Neutral Ga on the In site (site 3 of 3) in GaIn6P7 in P1 (28-atom cell) was studied in r2SCAN, where its calculated widest gap near the Fermi level equals 1.111 eV and its calculated gap between filled and empty levels equals 1.111 eV. Within r2SCAN, the neutral Cu vacancy in BClCuH4O4 in P4/n (44-atom cell) is found to have a calculated widest gap near the Fermi level of 3.721 eV and a calculated gap between filled and empty levels of 0.000 eV. Ca on the Na site in CsHNaP in P3m1 (1 in 9) was studied in r²SCAN+D3(BJ), where its calculated widest gap near the Fermi level equals 1.021 eV and its calculated gap between filled and empty levels equals 0.084 eV. aluminum vanadate in F-43m was studied in HISS, where its calculated widest gap near the Fermi level equals 5.905 eV and its calculated gap between filled and empty levels equals 5.905 eV. Ag substituting for Mg (site 3 of 3) in Mg5ZnO6 in R3 (1 in 20) was studied in HSE06, where its calculated widest gap near the Fermi level equals 2.037 eV, its calculated gap between filled and empty levels equals 1.678 eV, its net spin moment of the cell equals 1 μB and its largest spin moment on one atom equals 0.434 μB. Neutral Cd on the S site in ordered Mg0.5Cd0.5S in P-4m2 (32-atom cell) was studied in GW (G0W0 from HSE06), where its calculated widest gap near the Fermi level equals 2.422 eV and its calculated gap between filled and empty levels equals 1.084 eV. Ir substituting for Mo in wolframite-type NiMoO4 in P2/c (1 in 4) was studied in HISS (remark: not the ground state; doubtful: the cell isn't fully relaxed), where its calculated widest gap near the Fermi level equals 2.700 eV, its calculated gap between filled and empty levels equals 2.700 eV, its net spin moment of the cell equals 5 μB and its largest spin moment on one atom equals 1.756 μB. Experimentally, undoped NiMoO4 (P2/c) has a band gap of 1.7 eV (polycrystal, 295 K, optical reflectance edge). The neutral Te vacancy (site 3 of 4) in BeTe2Zn in Cm (32-atom cell) was studied in HSE06, where its calculated widest gap near the Fermi level equals 2.430 eV and its calculated gap between filled and empty levels equals 2.430 eV. Within HSE06, Ba2SH2 in P-3m1 is found to have a calculated widest gap near the Fermi level of 3.075 eV and a calculated gap between filled and empty levels of 3.075 eV. Mn on the Fe site in FeLiO3 in R-3 (1 in 8) was studied in mBEEF, where its calculated widest gap near the Fermi level equals 1.139 eV and its calculated gap between filled and empty levels equals 0.000 eV. CdB2GeO6 in R-3 was studied in EV93, where its calculated widest gap near the Fermi level equals 4.022 eV and its calculated gap between filled and empty levels equals 4.022 eV. Se on the O site (site 3 of 4) in Be2La2O5 in C2/c (1 in 20) was studied in GW (G0W0 from r²SCAN), where its calculated widest gap near the Fermi level equals 6.212 eV and its calculated gap between filled and empty levels equals 6.212 eV.